orthorhombic Sc<sub>5</sub>SbTe<sub>4</sub> (Immm) was studied in PET-MAD-S 1.6 (machine-learned potential), where its volume equals 25.5 Å³ per atom.
Within PBEsol, Ruddlesden–Popper Li<sub>2</sub>SrNb<sub>2</sub>O<sub>7</sub> (I4/mmm) is found to have a volume of 11.7 Å³ per atom. Experiment gives it a volume of 11.76 Å³/atom (diffraction).
tetragonal Pb<sub>2</sub>TiO<sub>4</sub> (I4/mmm) (at p = 9 GPa) was studied in HSE06, where its calculated band gap equals 2.29 eV.
triclinic Ba<sub>2</sub>SrCaS<sub>4</sub> (P-1) was studied in PBEsol, where its energy of formation equals -2.12 eV per atom.
Within HSE06, tetragonal Mg<sub>2</sub>ZrRh<sub>4</sub>Ge (P4/mmm) is found to have a density of states within about 0.2 eV of the Fermi level of 0.180 states/eV per atom, a shear modulus (Hill average) of 77.84 GPa, a Young's modulus (Hill average) of 203.4 GPa, an elastic constant C11 of 274.7 GPa, an elastic constant C12 of 112.7 GPa and an elastic constant C13 of 138.6 GPa.
Within rev-vdW-DF2, rhombohedral As<sub>2</sub>S<sub>2</sub>Se (R3m) (-0.5% biaxial strain parallel to (0001)) is found to have a volume of 21.1 Å³ per atom.
tetragonal Ta<sub>5</sub>MoSi<sub>4</sub> (P4/m) was studied in r2SCAN, where its density equals 11.97 g/cm³, its mean distance to the nearest neighbour equals 2.521 Å, its lattice constant a equals 6.623 Å, its lattice constant c equals 3.519 Å and its mean distance from the Mo site to its 4 nearest neighbours equals 2.564 Å.
Sr2AgAl (P21/m) was studied in r2SCAN, where its volume equals 32.9 Å³ per atom.
rhombohedral Sr<sub>4</sub>Te<sub>3</sub> (R-3m) ([1-100] axis strained by -2.4%, remaining dimensions unchanged) was studied in MACE-MPA-0+D3(BJ) (machine-learned potential), where its energy relative to the unstrained cell equals 2.974 meV/atom and its uniaxial stress, positive in tension equals -1.008 GPa.
orthorhombic C<sub>14</sub>H<sub>8</sub>Se<sub>2</sub> (Pbca) (at p = 4 GPa) was studied in HSE06+D3, where its mean electron mass equals 1.33 electron masses.
orthorhombic ZrRhPdPt (Pmmm) was studied in r2SCAN, where its density of states within about 0.2 eV of the Fermi level equals 0.735 states/eV per atom, its mean Fermi velocity equals 3.453 10⁵ m/s, its shear modulus (Hill average) equals 103.5 GPa, its Young's modulus (Hill average) equals 268.3 GPa, its Poisson's ratio (Hill average) equals 0.296 and its longitudinal speed of sound in a polycrystal equals 5.243 km/s.
rhombohedral SrPtGe<sub>2</sub> (R-3m) was studied in MACE-MPA-0 (machine-learned potential), where its elastic constant C44 equals 32.34 GPa, its Poisson's ratio (Hill average) equals 0.343, its longitudinal speed of sound in a polycrystal equals 3.531 km/s, its transverse speed of sound in a polycrystal equals 1.726 km/s and its elastic Debye temperature equals 205.1 K.
rhombohedral VGaO<sub>2</sub> (R-3m) was studied in r2SCAN, where its lattice constant a equals 2.791 Å, its lattice constant c equals 19.53 Å, its density equals 5.774 g/cm³ and its mean distance to the nearest neighbour equals 2.009 Å.
Within BEEF-vdW, PtCu3Al6 (P3m1) is found to have a volume of 15.5 Å³ per atom.
Ga2SiGeO6 (P31m) (at 6 GPa) was studied in HSE06, where its lattice constant a equals 4.858 Å, its lattice constant c equals 5.652 Å, its density equals 4.832 g/cm³, its mean distance to the nearest neighbour equals 1.753 Å, its shortest distance from O to its first shell of neighbours equals 1.635 Å and its longest distance from O to its first shell of neighbours equals 1.927 Å.
orthorhombic Bi<sub>2</sub>SbTe<sub>4</sub> (Imma) was studied in r2SCAN, where its energy of formation equals -0.14 eV per atom.
Within HSE06, rhombohedral TiBi<sub>2</sub>AlO<sub>6</sub> (R3) is found to have a volume of 11.8 Å³ per atom.
Within r2SCAN, orthorhombic Ba<sub>2</sub>SnTeS<sub>6</sub> (Pmn2<sub>1</sub>) is found to have a mean electron mass of 0.62 electron masses.
orthorhombic LiMgLa<sub>2</sub>Ru<sub>2</sub>Si<sub>4</sub> (C222) (+3% biaxial strain parallel to (001)) was studied in PBEsol, where its volume equals 18.6 Å³ per atom.
monoclinic B<sub>4</sub>N<sub>2</sub>PBi (Cm) was studied in PET-OMat-S (machine-learned potential), where its bulk modulus equals 61 GPa.
Within PBEsol, tetragonal AgSc<sub>4</sub>AlSe<sub>8</sub> (P-42m) is found to have a bulk modulus of 24 GPa.
Within r2SCAN, RuMnIr6 (P4/mmm) is found to have a net moment of 0.00 μB per atom.
Pb5Sn3 (P4/mmm) was studied in rev-vdW-DF2, where its lowest optical phonon at the zone centre (negative if imaginary) equals 20.15 cm⁻¹.
Within vdW-DF-C09, monoclinic In<sub>6</sub>Te<sub>2</sub>S (C2/m) is found to have a density of states within about 0.2 eV of the Fermi level of 0.281 states/eV per atom.